{"formula": "BiNbO4", "sg": "Cmc21", "xc": "DFT (r2SCAN)", "direction-averaged hole mass mh (harmonic mean) [m_0]": 1.474}
{"formula": "tetragonal CuAlTe2", "sg": "No. 122", "case": "(001) in-plane biaxial strain of +3%, no out-of-plane cell relaxation", "xc": "DFT (PBEsol)", "direction-averaged hole mass mh (harmonic mean) [m_0]": 0.209, "energy difference ΔE with respect to the unstrained lattice [meV/atom]": 17.27, "avg. in-plane stress (+ = tension) [GPa]": 3.267}
{"formula": "monoclinic TiS3", "sg": "No. 11", "xc": "r2SCAN+D3(BJ)", "remark": "doubtful", "direction-averaged hole mass mh (harmonic mean) [m_0]": 0.700, "observed": "hole mass 0.95 m_e (along b, nano-ARPES)"}
{"formula": "WS3", "sg": "Pbcn", "case": "at 0.5 GPa", "xc": "r2SCAN+D3(BJ)", "direction-averaged hole mass mh (harmonic mean) [m_0]": 1.920}
{"formula": "rhombohedral CIN", "sg": "No. 160", "case": "under an applied pressure of 1 GPa", "xc": "rVV10", "direction-averaged hole mass mh (harmonic mean) [m_0]": 2.270}
{"formula": "tetragonal CaHfN2", "sg": "No. 129", "xc": "vdW-DF-cx", "direction-averaged hole mass mh (harmonic mean) [m_0]": 0.564}
{"formula": "RbTlZn2P2", "sg": "P-3m1", "xc": "DFT (PBEsol)", "direction-averaged hole mass mh (harmonic mean) [m_0]": 0.186}
{"formula": "monoclinic HfZrMo4O16", "sg": "No. 5", "case": "under an applied pressure of 10 GPa", "xc": "GLLB-SC", "direction-averaged hole mass mh (harmonic mean) [m_0]": 2.224}
{"formula": "tetragonal Ba2MoWO8", "sg": "No. 82", "xc": "hybrid DFT (HSE06)", "remark": "doubtful", "direction-averaged hole mass mh (harmonic mean) [m_0]": 3.253}
{"formula": "monoclinic Cu2P2O7", "sg": "No. 14", "xc": "DFT (r2SCAN)", "remark": "doubtful", "direction-averaged hole mass mh (harmonic mean) [m_0]": 2.983}
{"formula": "monoclinic W4Se5Te3", "sg": "No. 8", "case": "uniaxial [010] strain of +2.4%", "xc": "DFT (LDA)", "direction-averaged hole mass mh (harmonic mean) [m_0]": 0.934}
{"formula": "rhombohedral RbYbO2", "sg": "No. 166", "xc": "SCAN+rVV10", "remark": "doubtful", "direction-averaged hole mass mh (harmonic mean) [m_0]": 0.957}
{"formula": "trigonal UBi2O6", "sg": "No. 164", "case": "+2% (0001) biaxial strain", "xc": "DFT (r2SCAN)", "remark": "doubtful: two programs disagree under PBEsol", "direction-averaged hole mass mh (harmonic mean) [m_0]": 1.636}
{"formula": "Ca3PbSe4", "sg": "I4/mmm", "xc": "WC", "direction-averaged hole mass mh (harmonic mean) [m_0]": 0.184}
{"formula": "monoclinic TiPtO4", "sg": "No. 12", "xc": "r2SCAN+D3(BJ)", "direction-averaged hole mass mh (harmonic mean) [m_0]": 1.750, "median ħω of optical transitions [eV]": 5.772, "total energy with respect to the Imm2 structure [meV/atom]": 175.0}
{"formula": "orthorhombic CaPb2Te3", "sg": "No. 71", "case": "at the lattice parameters of CaSn2Te3", "xc": "TASK", "direction-averaged hole mass mh (harmonic mean) [m_0]": 0.181}